[SevenNet-l3i5 (machine-learned potential)] NbZrCa2O6 (I4/m, tetragonal) (remark: without LO-TO splitting): highest-frequency Γ mode without LO–TO splitting = 726 cm⁻¹
[LAK] ReMoP2Cl2 (P-6m2, hexagonal), at 4 GPa: calculated energy band gap = 0.00 eV
[PBEsol+D3] GeSnI4, sheet, +1.5% biaxial strain in its plane: ionization potential = 5.80 eV
[GGA-PBEsol] TaVAs2Br2, isolated sheet, biaxial strain ε∥ = +0.5% (remark: doubtful): workfunction = 3.96 eV
[PET-OMat-S (machine-learned potential)] rubidium hexafluorocobaltate(III) (I4/mmm, tetragonal): cell volume per atom = 19.4 Å^3/atom
[SCAN] hcp Mg (P63/mmc) (remark: without LO-TO splitting): highest-frequency Γ mode without LO–TO splitting = 252 cm⁻¹; vs lab value: highest zone-centre phonon 7.23 THz (hcp, 290 K, Γ3+ mode, from force-constant fit to measured phonon data)
[GGA-PBE] WVC (Pmn21, orthorhombic), uniaxial [100] strain of +1.6%: longest center-to-vertex distance in the V coordination polyhedron = 2.050 angstrom, mean transverse strain ε_trans = -0.426 %
[r²SCAN] LiTaO3 (Pnma): cell volume per atom = 10.1 Å^3/atom; vs lab value: LiTaO3 (R3c): volume 10.56 Å³/atom (diffraction)
[DFT-LDA] Pb2SSe (R-3m): cell volume per atom = 26.3 Å^3/atom
[GFN1-xTB (tight binding)] PbSi5C2Ge4 (Pm, monoclinic) (remark: without LO-TO splitting): highest-frequency Γ mode without LO–TO splitting = 724 cm⁻¹
[EAM (force field)] AgCoW4 (R-3m, rhombohedral) (remark: doubtful: it relaxed to a cell whose proportions differ from the given one's by over 8%): cell volume per atom = 17.3 Å^3/atom
[PET-OMAD-S (machine-learned potential)] GaAl2P2As (P3m1, trigonal), -1.5% biaxial strain parallel to (10-10): energy relative to the unstrained structure = 4.512 meV per atom, avg. in-plane stress (+ = tension) = -2.288 GPa
[HSEsol] Ge2SbInTe5 (P3m1, trigonal): calculated energy band gap = 0.44 eV
[GGA-PBE] ordered AlP0.2Sb0.8 (R3m, rhombohedral) (remark: doubtful: the gap is so narrow that the bands may be inverted): orientationally averaged effective hole mass (harmonic average) = 0.177 mₑ
[r2SCAN+rVV10] ordered Ta0.5Nb0.5N (Pmmn, orthorhombic), at 10 GPa: cell volume per atom = 10.4 Å^3/atom
[GGA-PBEsol] ZrNbNi2Si4 (Pmmm): cell volume per atom = 13.9 Å^3/atom
[HSEsol] SnSSe, isolated sheet (remark: doubtful): ionization potential = 6.38 eV
[GGA-PBE] Cu2CsCl3 (Cmcm, orthorhombic), cell parameters taken from CsCu2Br3: calculated energy band gap = 1.80 eV
[PET-OMAD-S (machine-learned potential)] BiMg3 (Pm-3m, cubic), cell parameters taken from Mg3Sb: bulk modulus B0 = 55 GPa
[r2SCAN+rVV10] Sn2Cu3Co3 (R3m, rhombohedral): density of states within about 0.2 eV of the Fermi energy = 0.522 states/eV per atom, degree of spin polarisation around EF = -45.56 %, maximum local spin moment = 1.900 μB
[GW (G0W0@PBEsol)] ZrSrO2Se (P4/mmm, tetragonal), cell parameters taken from SrZrO2S: calculated lowest direct band-gap energy E_dir = 3.119 eV
[r²SCAN] InBP2 (P3m1, trigonal), uniaxial [0001] strain of +3%: a = 3.620 angstrom, c = 6.506 angstrom, mass per unit volume = 4.218 g/cm³, ⟨dNN⟩ = 2.153 angstrom, minimum first-shell distance around B = 1.985 angstrom, longest center-to-vertex distance in the B coordination polyhedron = 2.186 angstrom
[MACE-MPA-0 (machine-learned potential)] Co6TiLiC2 (P4/mmm, tetragonal): enthalpy of formation = -0.13 eV/atom
[GW (G0W0@PBE)] beryllium selenate (I-4, tetragonal): calculated energy band gap = 7.35 eV